In experiments on unstrained Co2FeGa (Fm-3m), the net moment is 1.26 μB/atom.
Task: estimate the TM result for Co2FeGa (P4/mmm) (on the lattice of Co2FeAl).
Answer: net magnetic moment μ 1.2 μ_B/atom

Task: estimate the PET-OMat-S (machine-learned potential) result for V4IrAu (P4/mmm).
Answer: formation energy per atom -0.1 eV per atom